Q: What does r2SCAN give for In2Al5N4As3 in Cm?
A: The density of states within about 0.4 eV of the Fermi level is 0.074 states/eV per atom.

Task: estimate the r2SCAN result for Ti4ZrMo3C4 in R3m.
Answer: energy of formation -0.5 eV/atom

Task: estimate the HSE06 result for Nb4N3 in R-3m.
Answer: density of states within about 0.2 eV of the Fermi level 0.341 states/eV per atom

Q: What does B1WC give for Ag2Al2STeSe2 in C2 ((001) in-plane biaxial strain of +1%)?
A: The calculated band gap is 2.2 eV.

Task: estimate the r2SCAN+SOC result for Ba2TaSnO6 in P4/mmm ([110] axis strained by +1.5%, remaining dimensions unchanged).
Answer: density of states within about 0.2 eV of the Fermi level 0.097 states/eV per atom, energy relative to the unstrained cell 2.680 meV/atom and uniaxial stress, positive in tension 3.917 GPa

Q: What does LDA give for CrReNi8 in P4/m?
A: The volume is 10 Å³/atom.

Task: estimate the PBEsol result for VMoGe4 in C2/m.
Answer: energy of formation -0.2 eV/atom

Task: estimate the HSE06 result for SrAuZn3 in Fmm2.
Answer: calculated band gap 0.0 eV

In experiments on SrHfO3 (Pnma), the band gap is 6.1 eV (film, spectroscopic ellipsometry).
Q: What does LC-ωPBE give for tetragonal perovskite strontium hafnate (biaxially strained by +1.5% in the (110) plane, cell otherwise fixed)?
A: The calculated smallest direct gap is 11.12 eV.

Task: estimate the AM05 result for TiPtAuLi in I-4m2.
Answer: energy of formation -0.6 eV/atom

Task: estimate the GW (G0W0 from r2SCAN) result for BeSiP2 in I-42d.
Answer: calculated smallest direct gap 1.941 eV

Task: estimate the PBEsol result for C15 TiCo2 (biaxially strained by +3% in the (110) plane, cell otherwise fixed).
Answer: density of states within about 0.2 eV of the Fermi level 1.502 states/eV per atom, energy relative to the unstrained cell 33.48 meV/atom and mean in-plane stress, positive in tension 14.00 GPa